Simulation summary

K4CoO2F3 in P4/nmm; r2SCAN meta-GGA; atomic volume: 17.0 Å³ per atom
ditungsten carbide in P-31m; r2SCAN meta-GGA; ΔEf: 0.01 eV per atom [experimental value: W2C (phase not stated): formation enthalpy = -26 kJ/mol (298 K)]
NaMnTiTe4 in Pm; r2SCAN meta-GGA (remark: the magnetic order is undecided); largest atom-resolved magnetic moment: 4.06 Bohr magnetons; μ0M: 0.22 T; magnitude of the spin polarization at the Fermi level: 76 %; energy change from FM to the most stable non-FM ordering: 4 meV per magnetic atom
EuPtSi2 in Cmcm; r2SCAN meta-GGA; incompressibility: 109 GPa
Cu3Au-type MnPd3; GGA-PBE; volumetric mass density: 10.29 g cm⁻³; E_compound − E_competing phases: -16 meV per atom; E_coh: 3.97 eV per atom; electronic density of states at the Fermi level N(EF): 1.02 per eV per atom
PrMgSb2Te6 in R3; r²SCAN+rVV10; volumetric mass density: 5.62 g cm⁻³; E_compound − E_competing phases: 173 meV per atom; electronic density of states at the Fermi level N(EF): 0.74 per eV per atom
potassium perruthenate in I4_1/a; r2SCAN meta-GGA; atomic volume: 16.8 Å³ per atom [experimental value: volume = 17.03 Å³/atom (diffraction)]
ErMgRuH6 in F-43m; r2SCAN meta-GGA; atomic volume: 8.8 Å³ per atom
Eu2IF3 in P-3m1; r2SCAN meta-GGA; ΔEf: -3.53 eV per atom
barium calcium tantalate in P-3m1; r2SCAN meta-GGA; atomic volume: 14.7 Å³ per atom
ReNi in Pmma; r2SCAN meta-GGA; total magnetic moment per atom: 0.00 μB/atom
BiCu3S3 in R3c; r2SCAN meta-GGA; volumetric mass density: 6.13 g cm⁻³; E_compound − E_competing phases: 20 meV per atom; E_coh: 3.54 eV per atom [experimental value: BiCu3S3 (phase not stated): density = 5.9 g/cm³ (synthetic, fused; specific gravity)]
Mg7Bi in P-6m2; r²SCAN+rVV10; incompressibility: 42 GPa
VIrAs in Pnma; r2SCAN meta-GGA; atomic volume: 14.9 Å³ per atom
MnRu2Te in Fm-3m; r2SCAN meta-GGA; total magnetic moment per atom: 1.23 μB/atom
Zr3Ir2Al in Fd-3m; PBEsol, fully quasi-harmonic; direction-averaged CLTE (PBEsol, full QHA, T = 300 K): 8.6 ppm/K
NaLiInGaTe4 in I-4; r²SCAN+rVV10; ΔEf: -0.70 eV per atom
P in Imma; GGA-PBE; atomic volume: 16.0 Å³ per atom [experimental value: P (Cmce): volume = 19.03 Å³/atom (293 K, diffraction)]
TaI4Br in I4; r²SCAN+D4; ΔEf: -0.60 eV per atom
Rb8(O2)Br6 in I4/mmm; HSE06 hybrid DFT; theoretical direct band gap: 3.07 eV
BaLuCuTe3 in Cmcm; r²SCAN+rVV10; total magnetic moment per atom: 0.00 μB/atom
PuNb2Si2Sb2 in I4/mmm; GGA-PBE; total magnetic moment per atom: 0.83 μB/atom
NaAuTe2O8 in C2/m; r2SCAN meta-GGA; ΔEf: -0.92 eV per atom
LiMn4O8 in Cm; r²SCAN+U+rVV10; largest atom-resolved magnetic moment: 3.33 Bohr magnetons; μ0M: 0.00 T; energy change from FM to the most stable non-FM ordering: -11 meV per magnetic atom
PtSbTe in P2_13; GGA-PBE; total magnetic moment per atom: 0.00 μB/atom
ScNi5 in P6/mmm; r2SCAN meta-GGA; incompressibility: 177 GPa
NaCuFe2S4 in P-1; r2SCAN meta-GGA; total magnetic moment per atom: 0.00 μB/atom
YPb in I41/amd; the RPA on formation and cohesion (on PBEsol's orbitals); ACFDT-RPA formation energy: -0.63 eV per atom; cohesive energy E_coh from ACFDT-RPA: 4.05 eV per atom
Co2CuGe2 in Pmma; r2SCAN meta-GGA; volumetric mass density: 8.62 g cm⁻³; E_compound − E_competing phases: 25 meV per atom; E_coh: 4.28 eV per atom; electronic density of states at the Fermi level N(EF): 0.41 per eV per atom
tribarium tungstate in P2_1/c; r2SCAN meta-GGA; incompressibility: 104 GPa
Rb2NaCuCl6 in Fm-3m; r²SCAN+rVV10; total magnetic moment per atom: 0.00 μB/atom
W2Tc2CH in Cmcm; the learned potential PET-MAD, at its own relaxed structure and not DFT's; V0 (MLIP-relaxed structure): 11.62 Å³ per atom; E_f (MLIP energies, MLIP-relaxed geometries): 0.073 eV per atom; MLIP energy above competing phases (MLIP-relaxed structures): 176 meV per atom